SiO2 in P6422 (+1.6% biaxial strain in the (0001) plane) was studied in DFT (PBEsol), where its average volume per atom equals 14.0 Å³ per atom. Measurements on unstrained SiO2 (P6222) find a volume of 13.23 Å³/atom (diffraction).
Sc2Ge2Te5 in P-3m1 (-1.6% biaxial strain in the (0001) plane) was studied in rev-vdW-DF2, where its lattice constant a equals 4.102 Å, its unit-cell edge length c equals 17.25 Å, its calculated density equals 5.766 g/cm³, its nearest-neighbor distance averaged over all atoms equals 2.901 Å, its smallest first-neighbour distance of scandium equals 2.831 Å and its distance from Sc to its farthest first-shell neighbor equals 3.048 Å.